Within rev-vdW-DF2, tetragonal ZrCo₂Si₂ (I4/mmm) is found to have a volume of 13.4 Å³/atom.
zincblende CdTe (+0.8% uniaxial strain along [110]) was studied in MACE-MPA-0 (machine-learned potential), where its volume equals 36.9 Å³/atom. In experiments on unstrained CdTe (F-43m), the volume is 34.01 Å³/atom (diffraction).
zinc-blende CdSe (F-43m) (at 4.5 GPa) was studied in PBE+D3, where its volume equals 26.8 Å³/atom. As measured, CdSe (P63mc) at ambient pressure has a volume of 28.05 Å³/atom (diffraction).
hexagonal VTaN₂ (P6̄m2) was studied in DFT (r2SCAN), where its volume equals 9.7 Å³/atom.
CaC2-I (I4/mmm) (-1.5% uniaxial strain along [110]) was studied in DFT (r2SCAN), where its volume equals 15.8 Å³/atom. Experiment gives unstrained CaC2 (P-1) a volume of 16.32 Å³/atom (diffraction).
hcp Cd (at 3 GPa) was studied in WC, where its volume equals 19.9 Å³/atom. When Cd (P63/mmc) at ambient pressure is measured, the volume is 21.59 Å³/atom (diffraction).
Within DFT (r2SCAN), cubic TaTl₃S₄ (I4̄3m) is found to have a volume of 29.0 Å³/atom. Experiment gives it a volume of 28.20 Å³/atom (diffraction).
Within DFT (PBEsol), L12 Pt3In (Pm-3m) is found to have a volume of 15.9 Å³/atom. Measurements on it find a volume of 15.86 Å³/atom (diffraction).
trigonal MoHfC (P3m1) was studied in DFT (PBE), where its volume equals 14.2 Å³/atom.
tetragonal Cu₂Ca (I4/mmm) was studied in DFT (PBE), where its volume equals 18.6 Å³/atom.
Within DFT (LDA), graphite (C) (P6₃/mmc) (-0.5% biaxial strain in the (0001) plane) is found to have a volume of 8.2 Å³/atom. As measured, unstrained C (P63/mmc) has a volume of 8.82 Å³/atom (diffraction).
cubic Pb₃BaSe₄ (Pm3̄m) was studied in DFT (PBEsol), where its volume equals 30.2 Å³/atom.
orthorhombic Cu₂TaTi (Pmmm) was studied in DFT (PBE), where its volume equals 14.7 Å³/atom.
Within DFT (PBE), antifluorite Rb₂S is found to have a volume of 40.3 Å³/atom. Experimentally, it has a volume of 37.31 Å³/atom (diffraction).
Within PET-OMAD-S (machine-learned potential), hexagonal HgS (P6₃/mmc) is found to have a volume of 20.8 Å³/atom. As measured, HgS (F-43m) has a volume of 25.05 Å³/atom (diffraction).
cubic BN (F4̄3m) (-1% biaxial strain in the (001) plane) was studied in BLYP, where its volume equals 6.0 Å³/atom. Measurements on unstrained BN (F-43m) find a volume of 5.91 Å³/atom (diffraction).
Within rSCAN, rocksalt BaTe (-0.75% uniaxial strain along [110]) is found to have a volume of 44.1 Å³/atom. Experimentally, unstrained BaTe (Fm-3m) has a volume of 42.62 Å³/atom (diffraction).
Within MEAM (force field), hexagonal Ti (P6/mmm) is found to have a volume of 17.7 Å³/atom. When Ti (P63/mmc) is measured, the volume is 17.66 Å³/atom (diffraction).
Within PET-OMAD-S (machine-learned potential), tetragonal SnHfSe₄ (I4̄) is found to have a volume of 30.5 Å³/atom.
Within DFT (PBEsol), trigonal CuAgIrRu (P3m1) is found to have a volume of 14.0 Å³/atom.
Within DFT (PBE), tetragonal Al₂AgTi (P4/mmm) is found to have a volume of 16.4 Å³/atom.
Within DFT (PBEsol), cubic Na₂S is found to have a volume of 22.9 Å³/atom. In experiments on it, the volume is 23.39 Å³/atom (diffraction).
Within DFT (r2SCAN), rhombohedral Ta₂W₃ (R3̄m) is found to have a volume of 16.6 Å³/atom.
Within DFT (r2SCAN), tetragonal Ir₃Ti (I4/mmm) is found to have a volume of 14.4 Å³/atom. When Ir3Ti (Pm-3m) is measured, the volume is 14.36 Å³/atom (diffraction).
Within rSCAN, rhombohedral NaSbTe₂ (R3̄m) is found to have a volume of 31.8 Å³/atom.
Within DFT (LDA), B19 WIr (Pmma) is found to have a volume of 14.4 Å³/atom. In the lab, it shows a volume of 14.78 Å³/atom (diffraction).
Within PET-OMat-S (machine-learned potential), rhombohedral Al₂Ta₃Ti₃ (R32) is found to have a volume of 17.1 Å³/atom.
cubic CdNi₃P (Pm3̄m) was studied in MACE-MPA-0 (machine-learned potential), where its volume equals 14.7 Å³/atom.
Within DFT (LDA), cubic K3Bi (Fm-3m) (at 0.5 GPa) is found to have a volume of 34.9 Å³/atom. In the lab, K3Bi (P63/mmc) at ambient pressure shows a volume of 45.17 Å³/atom (diffraction).
Within DFT (PBEsol), hexagonal MoTiN₂ (P6̄m2) is found to have a volume of 9.7 Å³/atom.
Within PET-MAD-S 1.6 (machine-learned potential), cubic YB₆ (Pm3̄m) (+1.5% biaxial strain in the (001) plane) is found to have a volume of 9.9 Å³/atom.
tetragonal CSi₇ (P4̄m2) was studied in PET-OMat-S (machine-learned potential), where its volume equals 17.6 Å³/atom.